According to r2SCAN, ScInAl₂O₆ (space group P3̄m1) has a formation enthalpy of -3.01 eV atom⁻¹.

According to r2SCAN, LuAg₃Hg₂ (space group P6̄2m) has a formation enthalpy of -0.17 eV atom⁻¹.

At the r2SCAN level, Rb₂NaNbF₆ (space group P2₁/c) shows a formation enthalpy of -3.08 eV atom⁻¹.

At the r2SCAN+rVV10 level, Ag2ZnGeSe4 (space group I-42m) shows a formation enthalpy of -0.34 eV atom⁻¹.

According to HSE06, LaV3O9 (space group P21/m) has a formation enthalpy of -2.70 eV atom⁻¹.

Experimentally, HfRu (Pm-3m) has a formation enthalpy of -184 kJ/mol, or -0.951 eV per atom (by calorimetry). At the r2SCAN level, B2 HfRu (space group Pm3̄m) shows a formation enthalpy of -0.86 eV atom⁻¹.

According to r2SCAN, MgRuSi (space group P6̄2m) has a formation enthalpy of -0.46 eV atom⁻¹.

At the r2SCAN level, BaCa7Nb8F48 (space group P1) shows a formation enthalpy of -3.62 eV atom⁻¹.

According to r2SCAN+rVV10, GaC₂H₆TeCl (space group P1) has a formation enthalpy of -0.38 eV atom⁻¹.

At the r2SCAN level, K3ZnH5 (space group I4/mcm) shows a formation enthalpy of -0.32 eV atom⁻¹.

At the HSE06 level, MgSnO₃ (magnesium metastannate) (space group Ibca) (NSP calculation) shows a formation enthalpy of -2.13 eV atom⁻¹.

According to r2SCAN+rVV10, Pb4ZrTiO12 (space group P21/c) has a formation enthalpy of -1.83 eV atom⁻¹.

At the r2SCAN+rVV10 level, As₂S₉ (space group R32) shows a formation enthalpy of 0.03 eV atom⁻¹.

At the r2SCAN+rVV10 level, ThRu₂P₂ (space group Pnma) shows a formation enthalpy of -1.15 eV atom⁻¹.

According to r2SCAN+rVV10, ZrVReO₈ (space group P2₁) has a formation enthalpy of -2.43 eV atom⁻¹.

According to r2SCAN, Ca₃AsN (space group Pnma) has a formation enthalpy of -1.30 eV atom⁻¹.

According to r2SCAN+U, Na₃CuF₆ (space group Ia3̄) has a formation enthalpy of -2.48 eV atom⁻¹.

At the r2SCAN+D4 level, Sb₂Te₂S (space group R3̄m) shows a formation enthalpy of -0.19 eV atom⁻¹.

At the r2SCAN level, NaGdGe₃₈Se₃₂S₈ (space group P1) shows a formation enthalpy of -0.25 eV atom⁻¹.

At the PBEsol level, LiLa₃Mg₂Ag₃As₆ (space group P31m) shows a formation enthalpy of -0.84 eV atom⁻¹.

At the r2SCAN level, Ti₂SnN (space group Cmcm) shows a formation enthalpy of -1.06 eV atom⁻¹.

According to r2SCAN+rVV10, BaHgTe (space group P4/nmm) has a formation enthalpy of -1.30 eV atom⁻¹.

According to r2SCAN, KNaP2 (space group P212121) has a formation enthalpy of -0.53 eV atom⁻¹.

At the r2SCAN level, Fe₂W₄O₁₁Te₂ (space group Cmmm) shows a formation enthalpy of -1.79 eV atom⁻¹.

At the r2SCAN+rVV10 level, In₃₂Sn₂Bi₃₀O (space group Pm) shows a formation enthalpy of -0.05 eV atom⁻¹.

Experiment gives NaF (Fm-3m) a formation enthalpy of -136 kcal/mol (rock-salt). According to r2SCAN+rVV10, rock salt sodium fluoride (space group Fm3̄m) has a formation enthalpy of -2.98 eV atom⁻¹.

At the r2SCAN level, cubic yttrium hydride oxide (space group F4̄3m) shows a formation enthalpy of -2.50 eV atom⁻¹.

According to r2SCAN, Cu₂MgAl₃PS₅ (space group P4̄) has a formation enthalpy of -1.04 eV atom⁻¹.

In the lab, CdTe (F-43m) shows a formation enthalpy of -102.6 kJ/mol (298 K). At the r2SCAN+rVV10 level, CdTe (space group I-43d) shows a formation enthalpy of -0.42 eV atom⁻¹.

At the r2SCAN level, Ni₁₈ZnGa₁₁Al₆ (space group P6̄2m) shows a formation enthalpy of -0.42 eV atom⁻¹.

According to r2SCAN, Sr3Cu4Tc2O5S4 (space group C2/m) has a formation enthalpy of -1.55 eV atom⁻¹.

According to r2SCAN, NiCr₃Ru₄(BO₃)₈ (space group P1̄) has a formation enthalpy of -2.06 eV atom⁻¹.